DFT results

La$_{2}$Si$_{2}$O$_{7}$ (No. 11) / DFT (PBEsol) (remark: without LO-TO splitting) / maximum zone-center phonon frequency (no LO-TO splitting) 1001 1/cm
Fe2Ni (P-3m1), -0.75% biaxial strain in the (10-10) plane / DFT (PBEsol) / magnetic moment 1.8 μB per atom
SnRbCsCl$_{6}$ (No. 216) / DFT (PBE) (remark: doubtful) / hole effective mass (harmonic mean over directions) 2.025 m_0
MnCr$_{3}$NbTa (No. 160) / DFT (PBE) / density 9.797 g/cm3 / mean nearest-neighbour distance 2.572 Å / a-axis length 4.858 Å / c lattice constant 12.06 Å / average Cr-site bond length (6 nearest neighbors) 2.436 Å
TaGe (F-43m) / DFT (PBEsol) / cell volume per atom 24 Å3/atom
gamma AlTi, -2% strain applied along the [100] axis / revTPSS / cell volume per atom 16 Å3/atom
CdSiN$_{2}$ (No. 160) / PBE+D3 (remark: without LO-TO splitting) / maximum zone-center phonon frequency (no LO-TO splitting) 1063 1/cm
V$_{2}$CuO$_{6}$ (No. 12) / DFT (PBE) / maximum local spin moment 0.592 μ_B [measured: V2CuO6 (triclinic, P-1): ordered moment = 0.7 μB (for Cu, 0 K, powder neutron diffraction with NMR extrapolation)]
AgLa$_{3}$SiS$_{7}$ (No. 173) / DFT (r2SCAN) / cell volume per atom 23 Å3/atom [measured: volume = 22.67 Å³/atom (293 K, diffraction)]
ReWSe$_{4}$ (No. 187) / PBE+D3(BJ) / magnetic moment 0.1 μB per atom
NbTaK$_{2}$O$_{6}$ (No. 123) / DFT (PBE) / cell volume per atom 13 Å3/atom
NiCoSrBaO$_{5}$ (No. 47), -1.5% (100) biaxial strain / DFT (PBE) / a-axis length 3.814 Å / unit-cell edge length b 5.495 Å / c lattice constant 5.511 Å / density 6.075 g/cm3 / mean nearest-neighbour distance 2.063 Å / distance from strontium to the closest atom in its first coordination shell 2.695 Å